Crystal	Space group	experimental value	Theory	Volume [Å³ per atom]
Pd₁₂GaSb₃	P4/mmm	-	r2SCAN meta-GGA	15.8
SrRhIrSn₂	P4/nmm	-	r2SCAN meta-GGA	22.2
WMo₄Cr	P4/mmm	-	r2SCAN meta-GGA	15.1
Se	P2₁2₁2₁	Se (P21/c): volume 29.81 Å³/atom (299 K, diffraction)	r2SCAN+rVV10	31.7